DFT results

Task: estimate the PBEsol result for YZn2Al2 (I4/mmm).
Answer: C33 142.9 GPa, C44 65.88 GPa, νH 0.242, longitudinal sound speed in the polycrystalline material 5.667 km s⁻¹, polycrystalline transverse sound velocity 3.307 km s⁻¹ and Debye temperature derived from elastic moduli 417.9 K

Task: estimate the PBEsol result for Rb2NaAuO (P4/mmm).
Answer: lowest zone-centre optic mode frequency (negative when imaginary) 19.04 cm^-1

Task: estimate the rVV10 result for Ca3At4I2 (P-1).
Answer: hole effective mass (harmonic mean over directions) 0.501 m_0, isotropic shear modulus μ (Hill approximation) 8.05 GPa, Young's modulus (Voigt–Reuss–Hill average) 20.69 GPa, highest phonon frequency at q = 0 for the cell used in the calculation 195.0 cm^-1, mixing enthalpy with respect to P-3m1 CaAt2 and P-3m1 CaI2 1.270 meV/atom and νH 0.286

Q: What does PBEsol on HSE06 bands + spin-orbit coupling give for InAl3N4 (Pm)?
A: The μn (directional avg., T = 300 K) is 659.5 cm²/(V s), the average in-plane electron mobility at 300 K (strain plane) is 635.3 cm²/(V s), the 300 K electron mobility, perpendicular to the plane of strain is 708.0 cm²/(V s), the μh (300 K, directional average) is 44.71 cm²/(V s), the ⟨μh⟩ in the strained plane (300 K) is 15.87 cm²/(V s) and the p-type carrier mobility at 300 K, perpendicular to the plane of applied strain is 102.4 cm²/(V s).

Q: What does PBEsol give for Ca2Au2AsSb (P3m1)?
A: The lowest zone-centre optic mode frequency (negative when imaginary) is 53.30 cm^-1.

Q: What does r2SCAN+rVV10+SOC give for ordered Mg0.75Zn0.25Se (I-42m)?
A: The electron band mass is 0.19 m_0.

Task: estimate the r2SCAN result for RbKS5 (Cm) (3 GPa).
Answer: maximum distance from Rb to its first-shell neighbors 3.495 Å and (V − V0)/V0 -18.31 %

Task: estimate the HSEsol result for NaZnAs (P6_3/mmc).
Answer: calculated band gap Eg 1.24 eV

Task: estimate the PBEsol result for Hf2Ge (I4/mcm) (+1% uniaxial strain along [110], other dimensions held).
Answer: electronic DOS in a window of about ±0.2 eV centered on the Fermi energy 0.383 states/eV per atom, elastic strain energy 1.511 meV/atom and tension-positive uniaxial stress 2.504 GPa

Task: estimate the r2SCAN+SOC result for TaCuZn2 (P4mm).
Answer: cell volume per atom 14.2 Å^3/atom

Task: estimate the AM05 result for hcp Co (remark: doubtful).
Answer: avg. Fermi velocity vF 3.531 10⁵ m/s

Q: What does r2SCAN give for AgAlSTe (I2_12_12_1)?
A: The cell volume per atom is 25.6 Å^3/atom.

Task: estimate the PBEsol result for Sr2ScNbO6 (C2/m) (+3.6% shear, axes [001] and [010]).
Answer: lowest zone-centre optic mode frequency (negative when imaginary) 18.85 cm^-1, average high-frequency dielectric constant 4.991 and static refractive index n(0) averaged over directions 2.234

Task: estimate the SevenNet-l3i5 (machine-learned potential) result for RuRhP (F-43m).
Answer: cell volume per atom 14.6 Å^3/atom

Q: What does PBEsol give for PtZn2Au (P4/mmm)?
A: The electronic DOS in a window of about ±0.4 eV centered on the Fermi energy is 0.275 states/eV per atom, the highest phonon frequency at q = 0 for the cell used in the calculation is 197.2 cm^-1 and the mixing enthalpy with respect to P4/mmm PtAu3 and P4/mmm PtZn3 is -229.7 meV/atom.

Task: estimate the rSCAN result for YTi2Ge2 (I4/mmm).
Answer: electronic DOS in a window of about ±0.2 eV centered on the Fermi energy 0.868 states/eV per atom

Task: estimate the PET-OMat-S (machine-learned potential) result for Ta5Al (Cmmm).
Answer: isotropic shear modulus μ (Hill approximation) 50.58 GPa, Young's modulus (Voigt–Reuss–Hill average) 138.3 GPa, νH 0.367, longitudinal sound speed in the polycrystalline material 4.085 km s⁻¹, polycrystalline transverse sound velocity 1.872 km s⁻¹ and Debye temperature derived from elastic moduli 240.2 K

Q: What does HISS give for ZrNiCuSi2 (I-4m2) (uniaxial ε_[100] = +2.4%, ε⊥ = 0)?
A: The electronic DOS in a window of about ±0.2 eV centered on the Fermi energy is 0.188 states/eV per atom, the elastic strain energy is 6.695 meV/atom and the tension-positive uniaxial stress is 6.505 GPa.

Q: What does WC give for ordered Mg0.5Zn0.5O (P4/nmm) (2 GPa)?
A: The cell volume per atom is 9.5 Å^3/atom.

Experiment gives unstrained CdO (rocksalt, Fm-3m) a highest zone-centre phonon of 262 cm⁻¹ (infrared measurements).
Task: estimate the BLYP result for CdO (Fm-3m) (+1.2% biaxial strain in the (001) plane) (remark: without LO-TO splitting).
Answer: highest phonon wavenumber at q = 0 (without LO–TO splitting) 257 cm^-1

Task: estimate the SevenNet-0 (machine-learned potential) result for MgHg2Be3S6 (Cm).
Answer: formation enthalpy -0.73 eV per atom

Q: What does r2SCAN give for Li2Mg2AlGaO6 (C2)?
A: The lowest zone-centre optic mode frequency (negative when imaginary) is 193.2 cm^-1.

Q: What does r2SCAN+rVV10 give for Zn6SeSTe4 (I222) (-1.6% (010) biaxial strain)?
A: The calculated smallest direct gap is 0.961 eV.

Task: estimate the PBEsol result for ReMn2Ga (Fm-3m).
Answer: cell volume per atom 12.1 Å^3/atom

Task: estimate the r2SCAN+SOC result for ZnAl2SnN4 (I-42m).
Answer: calculated smallest direct gap 2.067 eV

Q: What does r2SCAN give for Ge5Si2C (Cmm2)?
A: The lowest zone-centre optic mode frequency (negative when imaginary) is 96.40 cm^-1.

Task: estimate the HSE06 result for Si2MoWO10 (P-1).
Answer: calculated band gap Eg 3.39 eV

Q: What does PET-OMAD-S (machine-learned potential) give for PtRhCuAl3 (Pmm2)?
A: The bulk modulus B is 136 GPa.

Q: What does PBEsol give for Zn2Cd4SeTe5 (P3m1) (+1.5% (0001) biaxial strain) (remark: without LO-TO splitting)?
A: The highest phonon wavenumber at q = 0 (without LO–TO splitting) is 213 cm^-1.

Measurements on Hf0.5Zr0.5O2 (alloy) find a static permittivity of 61 (10 nm film, 1 kHz, zero bias, oxygen-deficient (0.1 s ozone dose), mixed orthorhombic/tetragonal, small-signal capacitance).
Q: What does r2SCAN give for HfZrO4 (Pc) (-0.5% biaxial strain in the (001) plane)?
A: The low-frequency dielectric constant is 23.1.

Q: What does r2SCAN give for Ir2BiSbP2 (P2_1)?
A: The density is 11.16 g cm⁻³, the average nearest-neighbor distance is 2.429 Å, the unit cell dimension a is 6.325 Å, the b lattice parameter is 6.253 Å, the c lattice constant is 6.329 Å and the β (conventional cell) is 112.5 degrees.

Q: What does PBEsol give for MgCrCl6 (R-3)?
A: The electronic DOS in a window of about ±0.2 eV centered on the Fermi energy is 0.524 states/eV per atom, the spin polarisation in the vicinity of the Fermi level is 99.92 %, the isotropic shear modulus μ (Hill approximation) is 21.70 GPa, the Young's modulus (Voigt–Reuss–Hill average) is 53.45 GPa, the C11 is 57.11 GPa and the C12 is 13.77 GPa.